Calculated properties

Ru₂Y₂GeSi in Pmn2₁
functional: GGA-PBE
cell length a: 4.364 angstrom
unit-cell parameter b: 7.035 angstrom
c-axis lattice parameter: 7.214 angstrom
D_calc: 7.207 g/cm3
mean NN distance: 2.640 angstrom
shortest Ge–neighbor distance in the first coordination shell: 2.539 angstrom

rhombohedral GeTe
functional: r²SCAN+rVV10
volume per atom: 27.1 Å³/atom
experimental value: GeTe (Fm-3m): volume = 27.16 Å³/atom (diffraction)

ordered Sn₀.₂₅Si₀.₇₅C in P4̄3m, -3.6% uniaxial strain along [111]
functional: r²SCAN
remark: without LO-TO splitting
highest phonon wavenumber at q = 0 (without LO–TO splitting): 833 cm⁻¹

ZnPb₃MgTe₅ in Cm
functional: GGA-PBEsol
hole effective mass (harmonic mean over directions): 0.246 m₀

CdZnSSe in Pmm2
functional: LAK
volume per atom: 25.1 Å³/atom

AlIn₂P₂As in P3m1
functional: r²SCAN
cell length a: 4.117 angstrom
c-axis lattice parameter: 10.12 angstrom
D_calc: 4.398 g/cm3
mean NN distance: 2.479 angstrom

AlNi in R-3m
functional: SevenNet-0 (machine-learned potential)
volume per atom: 12.5 Å³/atom
experimental value: AlNi (Pm-3m): volume = 11.96 Å³/atom (diffraction)

NbVCO in R3m
functional: LDA
volume per atom: 10.0 Å³/atom

A15 Cr₃Si, -2% biaxial strain in the (110) plane
functional: r²SCAN
electronic density of states near the Fermi level (within about 0.2 eV): 0.628 states/eV per atom
E_strained − E_unstrained: 15.95 meV atom⁻¹
average in-plane stress (σxx + σyy)/2 (tensile > 0): -11.79 GPa

hexagonal ZnS
functional: GGA-PBEsol
D_calc: 4.198 g/cm3
mean NN distance: 2.321 angstrom
cell length a: 3.785 angstrom
c-axis lattice parameter: 6.212 angstrom
average of the 4 shortest interatomic distances from the S site: 2.322 angstrom
experimental value: density = 4.09 g/cm³ (wurtzite 2H, X-ray density), a = 3.81, c = 6.26 Å (wurtzite)

SnMn₃ in P6₃/mmc, +1.6% biaxial strain in the (0001) plane
functional: GGA-PBEsol
remark: doubtful
electronic density of states near the Fermi level (within about 0.2 eV): 1.001 states/eV per atom
spin polarisation in the vicinity of the Fermi level: 12.71 %

CdZnSe2 in P3m1
functional: GLLB-SC
calculated Eg: 1.51 eV
experimental value: CdZnSe2 (alloy, F-43m): band gap = 2.1 eV (experimental value quoted from Adachi's 2009 compilation)

AgBiBr4 in R-3m
functional: PET-MAD-S 1.6 (machine-learned potential)
remark: doubtful: it includes the strain energy of another functional's geometry
E_form: -0.51 eV atom⁻¹

Cd₃Sn₅O₈ in Cm, on the lattice of Sn5Ge3O8
functional: r²SCAN
electronic density of states near the Fermi level (within about 0.4 eV): 0.165 states/eV per atom

K₂TeBr₆ in Fm3̄m, at 2 GPa
functional: LDA
volume per atom: 28.7 Å³/atom
experimental value: K2TeBr6 (P21/c) at ambient pressure: volume = 33.61 Å³/atom (diffraction)

Sr2FeNbO6 in P4/mmm
functional: GGA-PBEsol
E_form: -2.62 eV atom⁻¹